Simulation summary

r²SCAN gives Hf2S [P63/mmc] a shear modulus of 82 GPa and a Young's modulus of 205 GPa.
r²SCAN gives BaPd$_2$In$_3$ [Cmcm] a shear modulus of 24 GPa and a Young's modulus of 65 GPa.
r²SCAN predicts that MgSnN$_2$ [Pna2$_1$] has a shear modulus of 67 GPa and a Young's modulus of 171 GPa.
r²SCAN+rVV10 gives RbPb2Sn2 [I4/mmm] a shear modulus of 6 GPa and a Young's modulus of 18 GPa.
r²SCAN+rVV10 predicts that Sc2OsPd [Fm-3m] has a shear modulus of 67 GPa and a Young's modulus of 176 GPa.
r²SCAN gives MnCoGa [P3m1] a shear modulus of 65 GPa and a Young's modulus of 167 GPa.
r²SCAN+rVV10 gives NaBa$_3$In [Cmcm] a shear modulus of 9 GPa and a Young's modulus of 21 GPa.
r²SCAN+U gives CdFe$_2$(AsO$_4$)$_2$(OH)$_2$ [P2$_1$/c] a shear modulus of 45 GPa and a Young's modulus of 114 GPa.
r²SCAN predicts that BaGa2SiSe6 [P1] has a shear modulus of 16 GPa and a Young's modulus of 40 GPa.
r²SCAN predicts that Nb$_2$SnC MAX phase has a shear modulus of 85 GPa and a Young's modulus of 220 GPa. When it is measured, the Young's modulus is 216 GPa.
r²SCAN predicts that FeCoSi [P$\bar{3}$m1] has a shear modulus of 123 GPa and a Young's modulus of 316 GPa.
r²SCAN gives orthorhombic perovskite HoGaO$_3$ a shear modulus of 96 GPa and a Young's modulus of 250 GPa.
r²SCAN gives Fe$_2$CoPt$_4$Cu [P4mm] a shear modulus of 87 GPa and a Young's modulus of 232 GPa.
r²SCAN gives Th$_2$CN [P4/mmm] a shear modulus of 88 GPa and a Young's modulus of 224 GPa.
r²SCAN gives La$_4$CoNi [Pmc2$_1$] a shear modulus of 15 GPa and a Young's modulus of 40 GPa.
r²SCAN predicts that PrMn$_2$Ge$_2$ [I4/mmm] has a shear modulus of 56 GPa and a Young's modulus of 136 GPa.
r²SCAN+U gives CuNbO$_3$F [P$\bar{1}$] a shear modulus of 51 GPa and a Young's modulus of 131 GPa.
r²SCAN gives TlTmTe$_2$ [R$\bar{3}$m] a shear modulus of 22 GPa and a Young's modulus of 54 GPa.
r²SCAN gives Sc$_2$ZrTe$_4$ [C2/m] a shear modulus of 32 GPa and a Young's modulus of 79 GPa.
r²SCAN gives Zr$_2$Ni$_6$Cu [C2/m] a shear modulus of 78 GPa and a Young's modulus of 206 GPa.
r²SCAN gives MnPdO$_4$ [P2$_1$/c] a shear modulus of 117 GPa and a Young's modulus of 298 GPa.
r²SCAN+rVV10 gives Mg$_4$TeSe$_2$S [P$\bar{4}$m2] a shear modulus of 16 GPa and a Young's modulus of 44 GPa.
r²SCAN+rVV10 predicts that BaCu$_2$Se$_2$ [Pnma] has a shear modulus of 33 GPa and a Young's modulus of 85 GPa.
r²SCAN predicts that ScTiNi2Sn2 [P-4m2] has a shear modulus of 52 GPa and a Young's modulus of 136 GPa.